First-principles data

1. aluminium nitride, -1.6% strain applied along the [0001] axis: LDA volume 10.2 Å³ per atom; vs observed: unstrained AlN (P63mc): volume = 10.43 Å³/atom (diffraction)
2. SrTiO3 (P4mm): PBEsol (remark: doubtful) hole mass (harmonic mean over directions) 1.145 m_e
3. ordered Hf0.75Zr0.25 (Pmm2), at 0.5 GPa: LDA calculated band gap 0.00 eV
4. ordered Ti0.5Hf0.5SSe, 2D sheet: r2SCAN electron affinity 5.57 eV
5. 2H-WSe2 (P63/mmc): GLLB-SC electron effective mass 0.46 electron masses
6. ordered In0.5Ga0.5N (Pmc21), -0.5% strain applied along the [001] axis: PBE lattice constant a 3.380 Å, lattice constant b 5.912 Å, lattice constant c 5.481 Å, density 6.445 g/cm³, mean distance to the nearest neighbour 2.019 Å, shortest distance from In to its first shell of neighbours 2.148 Å
7. Co2Ni2PbGe (P3m1): LDA calculated band gap 0.00 eV
8. cubic perovskite barium tin oxide: PBEsol shear modulus (Hill average) 96.79 GPa, Young's modulus (Hill average) 238.8 GPa, elastic constant C11 280.1 GPa, elastic constant C12 84.21 GPa, elastic constant C44 96.01 GPa; vs observed: shear modulus = 99.9 GPa (cubic, ceramic, 298 K, about 95% dense), Young's modulus = 244 GPa (cubic, ceramic, 298 K, about 95% dense)